Computed values

At the PBEsol level, HfNb8C8 (space group P-31m) shows an energy of formation of -0.73 eV per atom. According to r²SCAN+rVV10, K2Sb2B2O7 (space group P-3m1) has an energy of formation of -2.09 eV per atom. According to r²SCAN+rVV10, Tl4V2O6(OH)2·H2O (space group C2) has an energy of formation of -1.57 eV per atom. According to r²SCAN+D4, AsTeIO7 (space group Pc) has an energy of formation of -0.86 eV per atom. According to r2SCAN, SrHg3Bi (space group Cm) has an energy of formation of -0.38 eV per atom. At the r2SCAN level, CsLuO2 (space group Ima2) shows an energy of formation of -2.84 eV per atom. At the r²SCAN+rVV10 level, Ca2Sn3Te5 (space group I4/mmm) shows an energy of formation of -0.92 eV per atom. According to r²SCAN+rVV10, CaV2O6 (space group C2/m) has an energy of formation of -2.84 eV per atom. Experimentally, it has a formation enthalpy of -2329 kJ/mol, or -2.682 eV/atom (298 K, Kubaschewski's thermochemical tables). At the PBEsol level, LaSbS (space group I4/mmm) shows an energy of formation of -1.62 eV per atom. According to PBEsol, BiNbS2 (space group P63/mmc) has an energy of formation of -0.92 eV per atom. At the r2SCAN level, GaAsO4 (space group I-4) shows an energy of formation of -1.64 eV per atom. As measured, GaAsO4 (P3121) has a formation enthalpy of -240.6 kcal/mol (298 K). At the r²SCAN+rVV10 level, KCl2F (space group R3m) shows an energy of formation of -1.54 eV per atom. According to r2SCAN, HoPd2Pb (space group P63/mmc) has an energy of formation of -0.74 eV per atom. At the r2SCAN level, LiBe2B4 (space group Immm) shows an energy of formation of 0.05 eV per atom. At the r2SCAN level, Ir2Se3 (space group R-3c) shows an energy of formation of -0.33 eV per atom. According to r2SCAN, PdPtSi2 (space group Pmn21) has an energy of formation of -0.61 eV per atom. According to r2SCAN, Sc2ZrO5 (space group P-1) has an energy of formation of -3.79 eV per atom. According to r2SCAN, KLiSi2O5 (space group P21) has an energy of formation of -2.80 eV per atom. At the r²SCAN+rVV10 level, Ag5VS4Cl2 (space group Amm2) shows an energy of formation of -0.53 eV per atom. At the r2SCAN level, Pt2As3P (space group R-3) shows an energy of formation of -0.61 eV per atom. At the r2SCAN level, LiRhAl2 (space group Fm-3m) shows an energy of formation of -0.74 eV per atom. At the r2SCAN level, CaRu2P2 (space group I4/mmm) shows an energy of formation of -1.02 eV per atom. According to r2SCAN, PtZn2 (space group P4/mmm) has an energy of formation of -0.50 eV per atom. At the r2SCAN level, LiTiPt2 (space group I4/mmm) shows an energy of formation of -0.92 eV per atom.